Simulation summary

rev-vdW-DF2 run on CGe (space group P-6m2), nanosheet, 1L finished: mean distance to the nearest neighbour = 1.865 Å, height between the outermost atoms = 0.000 Å, lattice constant a = 3.231 Å
DFT-PBE run on F4InNa (space group R-3m) finished: shear modulus (Hill average) = 23.43 GPa, Young's modulus (Hill average) = 62.25 GPa, elastic constant C11 = 105.1 GPa, elastic constant C12 = 63.16 GPa, elastic constant C13 = 35.90 GPa
DFT-r2SCAN run on As4In7Sb3 (space group P1), Sn-for-In substitution (Sn_In) (site 2 of 4), sublattice concentration 1/14 (remark: doubtful) finished: substitution energy = 0.9 eV
DFT-r2SCAN run on C4Nb3Ti (space group Pm-3m) finished: volume = 11 Å³ per atom
HSE06@PBE run on (100)-oriented ordered Ga0.8Al0.2P surface (space group Imm2), slab thickness = 5.8 Å finished: ionization potential = 5.9 eV
PET-OMAD-S (machine-learned potential) run on Cd2S2SeSn (space group I4mm), Ga-for-Sn substitution (Ga_Sn), sublattice concentration 1/5 finished: substitution energy = 0.0 eV
PBE+D3(BJ) run on β-GaSe (space group P63/mmc), I substituting for Se, under +2.4% of biaxial strain in the (0001) plane, 1 in 16 (remark: doubtful) finished: lattice constant c = 15.88 Å
DFT-HSE06 run on ZrTiO4 (space group Pmn21), (100) surface, 3.9 Å film finished: calculated smallest direct gap = 5.948 eV [lab value: bulk ZrTiO4 (alloy, Pbcn): band gap 3.65 eV (diffuse reflectance at room temperature)]